HSE06@PBE gives Zn₄Te₃S (P4̄3m) (-2.4% biaxial strain in the (001) plane, other dimensions held) a computed band gap of 1.92 eV. PBEsol predicts that BaAlBO₃F₂ (P6̄2c) has a computed band gap of 6.29 eV. As measured, it has an optical gap of 7.52 eV (UV absorption edge). HSE06@PBE predicts that ZrSi₂O₆ (C222) (+2.4% biaxial strain in the (001) plane, other dimensions held) has a computed band gap of 6.64 eV. rVV10 predicts that GeSiP₂ (P3m1) (at 0.5 GPa) has a computed band gap of 0.80 eV. PBE+D3(BJ) predicts that MoSSe (P6̄m2) has a computed band gap of 0.68 eV. When MoSSe (P3m1) is measured, the optical gap is 1.68 eV (film, 1 layer, photoluminescence). HSE06 predicts that La₂CoSnO₆ (Fm3̄m) (at 5 GPa) has a computed band gap of 0.00 eV. PBE gives ZrW₂TiSi₄ (Pmm2) (at 8 GPa) a computed band gap of 0.00 eV. GW (G0W0@LDA) predicts that fluorite titanium dioxide (Fm3̄m) has a computed band gap of 2.33 eV. Experiment gives TiO2 (TiO2(B)) a band gap of 3.0 eV (n-type). HSE06@PBE predicts that Li2PbMgP2O8 (P-3) (-1.6% uniaxial strain along [11-20]) has a computed band gap of 6.40 eV. HSE06 gives Pb₂TiMoO₆ (I4/m) a computed band gap of 0.00 eV. LDA predicts that InBP₂ (R3m) has a computed band gap of 0.00 eV. TPSS predicts that HfSi4C3Ge2 (I-4m2) (-1% uniaxial strain along [001]) has a computed band gap of 0.00 eV. HSE06@PBE gives Al₃As₂Sb (P3m1) (-1.5% uniaxial strain along [0001]) a computed band gap of 1.40 eV. GW (G0W0@PBE) gives SiGe (P3m1) (at 3 GPa) a computed band gap of 0.73 eV. Experiment gives Si0.5Ge0.5 (alloy, amorphous) an optical gap of 1.43 eV (film, hydrogenated a-Si,Ge:H, about 50 at.% Ge, magnetron sputtered, Tauc plot). PBE predicts that W₂MoO₉ (Cmmm) (+3.6% biaxial strain in the (001) plane, other dimensions held) has a computed band gap of 0.23 eV. rVV10 gives Zr₂SeTe₃ (P3m1) (at 6 GPa) a computed band gap of 0.00 eV.